First-principles data

- Fr2CuCl5 (I4mm): r2SCAN+rVV10 volume per atom 32.7 Å^3/atom
- BaCa2MoN4 (Pmn2_1): r2SCAN volume per atom 18.3 Å^3/atom
- C12H14Cl2N2Pd (P-1): r2SCAN+rVV10 volume per atom 10.3 Å^3/atom
- MgAg6Al5 (Cmmm): r2SCAN volume per atom 16.6 Å^3/atom
- FeCu (Cmme): r2SCAN volume per atom 11.7 Å^3/atom
- Y3NS2 (P-3m1): r2SCAN volume per atom 18.8 Å^3/atom
- C8H16HgMnN12S8 (I-4): r2SCAN+rVV10 volume per atom 13.1 Å^3/atom; vs lab value: volume = 13.79 Å³/atom (293 K, diffraction)
- Pt2Bi3Sb (P2_1): r2SCAN+rVV10 volume per atom 24.7 Å^3/atom